Simulation summary

[r2SCAN+rVV10] Rb2NaAu3As2 (P21/m): shear modulus G = 10 GPa, Young's modulus of elasticity = 27 GPa
[DFT (r2SCAN)] NaSiB3 (R-3m): shear modulus G = 74 GPa, Young's modulus of elasticity = 182 GPa
[DFT-PBE] NbVS2 (P-3m1): shear modulus G = 101 GPa, Young's modulus of elasticity = 246 GPa
[r2SCAN+rVV10] CsCaBi (P4/nmm): shear modulus G = 8 GPa, Young's modulus of elasticity = 22 GPa
[r2SCAN+U] CaFe2O4 (P-6): shear modulus G = 79.3 GPa, Young's modulus of elasticity = 206 GPa
[DFT (r2SCAN)] Eu2H3Br (P-3m1): shear modulus G = 26 GPa, Young's modulus of elasticity = 66 GPa
[DFT (r2SCAN)] V2AlB2 (Cmmm): shear modulus G = 182 GPa, Young's modulus of elasticity = 421 GPa
[DFT (r2SCAN)] VFeCo2 (Fm-3m): shear modulus G = 125 GPa, Young's modulus of elasticity = 312 GPa
[DFT (r2SCAN)] Pd6SnSb (Fm-3m): shear modulus G = 54 GPa, Young's modulus of elasticity = 146 GPa
[DFT (r2SCAN)] MnCrO3(OH) (Pm): shear modulus G = 130 GPa, Young's modulus of elasticity = 318 GPa
[DFT-PBE] Föppl-structure Li2O2: shear modulus G = 47 GPa, Young's modulus of elasticity = 117 GPa
[DFT-PBE] SrMgCu (Pnma): shear modulus G = 15 GPa, Young's modulus of elasticity = 39 GPa
[DFT-PBEsol] ordered Li4Sn0.5Si0.5 (P4/m): shear modulus G = 15 GPa, Young's modulus of elasticity = 39 GPa
[DFT (r2SCAN)] V2PtN (P6_3/mmc): shear modulus G = 116 GPa, Young's modulus of elasticity = 299 GPa
[DFT (r2SCAN)] Ni2AsSe (P-6m2): shear modulus G = 44 GPa, Young's modulus of elasticity = 118 GPa
[DFT (r2SCAN)] CeCuP (P6_3/mmc): shear modulus G = 70 GPa, Young's modulus of elasticity = 169 GPa
[DFT (r2SCAN)] TiNiGe (P6_3mc), no spin: shear modulus G = 90 GPa, Young's modulus of elasticity = 227 GPa
[DFT (r2SCAN)] UB (C2/m): shear modulus G = 165.8 GPa
[DFT (r2SCAN)] K2TiO3 (Cmcm): shear modulus G = 28 GPa, Young's modulus of elasticity = 73 GPa
[DFT-PBE] MoIrSi (Pnma): shear modulus G = 99 GPa, Young's modulus of elasticity = 264 GPa
[DFT (r2SCAN)] CaPb (Cmcm): shear modulus G = 18 GPa, Young's modulus of elasticity = 46 GPa
[r2SCAN+rVV10] CsGaGeO4 (P6_3): shear modulus G = 30 GPa, Young's modulus of elasticity = 78 GPa
[DFT (r2SCAN)] hexagonal CrSi2: shear modulus G = 176.4 GPa, Young's modulus of elasticity = 416 GPa; vs experiment: shear modulus 153.3 GPa (single crystal), Young's modulus 347 GPa
[DFT (r2SCAN)] Heusler Co2ZnGe: shear modulus G = 84 GPa, Young's modulus of elasticity = 219 GPa